compound & symmetry & case & method & remark & calculated band gap [eV] & observed \\
\hline
Mo$_{3}$Sn$_{3}$C$_{4}$Ge$_{2}$ & No. 156 & - & DFT-LDA & - & 0.00 & - \\
Mn-Cu compound MnCu$_{2}$ & No. 62 & uniaxial [100] strain of +3% & DFT (PBE) & - & 0.00 & - \\
cubic cadmium sulfide & No. 216 & - & GW (G₀W₀@PBEsol) & - & 1.88 & band gap = 2.4 eV (zincblende, 300 K, direct) \\
magnesium germanium nitride (MgGeN$_{2}$) & No. 166 & under biaxial strain of +1% in the (0001) plane & HSE06@PBE & - & 3.51 & MgGeN2 (Pna21): band gap = 4.28 eV (film, optical transmittance) \\
Zn$_{2}$Mg$_{2}$STe$_{3}$ & No. 8 & - & DFT (PBEsol) & - & 1.08 & - \\
AlB$_{5}$N$_{6}$ & No. 38 & - & rev-vdW-DF2 & - & 2.27 & - \\
B-Nb2O5 & C2/c & - & LAK & - & 3.00 & Nb2O5 (phase not stated): band gap = 3.48 eV \\
SnMgO2 & P4mm & - & PBE+D3(BJ) & - & 1.48 & - \\
germanium monosulfide (GeS) & No. 160 & uniaxial [0001] strain of +2% & PBEsol0 & doubtful: the step to a band edge, which was taken from another method's bands, may not hold here & 0.90 & unstrained GeS (orthorhombic layered, Pnma): band gap = 1.69 eV (80 K, optical absorption) \\
SnHfP$_{2}$I$_{2}$ & No. 6 & - & PBE+D3(BJ) & - & 0.00 & - \\
ordered Zr$_{0.5}$Ti$_{0.5}$O$_{2}$ & No. 65 & - & DFT (PBEsol) & - & 2.06 & Zr0.5Ti0.5O2 (alloy, Pbcn): band gap = 3.65 eV (diffuse reflectance at room temperature) \\
TiTaO4 & P-4m2 & at 8 GPa & DFT (PBEsol) & - & 0.00 & - \\
Ag3PO3 & R3c & on the lattice of Ag3AsO3 & HSE06@PBE & - & 1.96 & - \\
BaHf$_{2}$O$_{6}$Sr & P4/mmm & - & DFT (PBE) & - & 3.69 & - \\
zirconium aluminum carbide (Zr$_{3}$Al$_{3}$C$_{5}$) & No. 194 & under biaxial strain of -4.5% in the (10-10) plane & DFT (PBEsol) & - & 0.00 & unstrained Zr3Al3C5 (P63/mmc): band gap = 0 eV (metallic, no gap) \\
PbSi$_{5}$C$_{6}$ & No. 156 & - & revPBE & doubtful: the gap is so narrow that the bands may be crossed or inverted & 0.06 & - \\
ordered ZnS$_{0.5}$Se$_{0.5}$ & No. 160 & - & HSE06@PBE & - & 2.60 & - \\
ordered Sn$_{0.25}$Si$_{0.75}$O$_{2}$ & No. 12 & uniaxial [010] strain of -3% & DFT (PBEsol) & - & 3.64 & - \\
lithium copper sulfide (LiCuS) & No. 194 & - & LDA (VWN) & - & 0.71 & LiCuS (phase not stated): optical gap = 2.0 eV (indirect transition assumed, sputtered film, optical transmission and reflection) \\
tin platinum telluride (SnPtTe$_{4}$) & No. 164 & - & HSE03 & - & 0.00 & - \\
Ti4AlC2As & P-6m2 & +3% uniaxial strain along [1-100] & DFT-LDA & - & 0.00 & - \\
Sb4Se3S3 & Pmn21 & - & PBE0@PBE & - & 1.98 & Sb4Se3S3 (alloy, Pnma): band gap = 1.33 eV (nanostructure, optical absorption) \\
strontium lead titanium oxide (Sr$_{2}$PbTiO$_{6}$) & No. 99 & - & DFT (PBEsol) & - & 0.78 & - \\
GeSi$_{2}$O$_{6}$ & No. 21 & - & HSE06@PBE & - & 6.68 & - \\
ordered CdSe$_{0.5}$Te$_{0.5}$ & No. 156 & P = 2 GPa & GW (G₀W₀@PBE) & - & 0.96 & - \\
ilmenite-type NaNbO3 & R-3 & - & HSE06@PBE & - & 6.13 & NaNbO3 (Pbcm): band gap = 3.4 eV (photoconductivity) \\
aluminum gallium phosphide (AlGa$_{2}$P$_{3}$) & No. 119 & - & HSE06@PBE & - & 2.26 & - \\
Mo2Se3Te & P3m1 & -0.75% biaxial strain in the (0001) plane & HSE06@PBE & - & 1.03 & Mo2Se3Te (alloy, P63/mmc): optical gap = 1.42 eV (1 layer, photoluminescence peak) \\
wurtzite zinc sulfide & - & +2.4% [11-20] uniaxial strain, lateral dimensions fixed & HSE06@PBE & - & 3.32 & unstrained ZnS (2H, P63mc): band gap = 3.91 eV (2 K, gap at Gamma) \\
ZnMgSi$_{2}$O$_{6}$ & No. 146 & - & DFT (PBEsol) & - & 4.57 & - \\
bismuth aluminum oxide (BiAlO$_{3}$) & No. 160 & P = 2.5 GPa & DFT (PBE) & - & 2.09 & - \\
RhCu2Al3 & Fmm2 & - & DFT (PBE) & - & 0.00 & - \\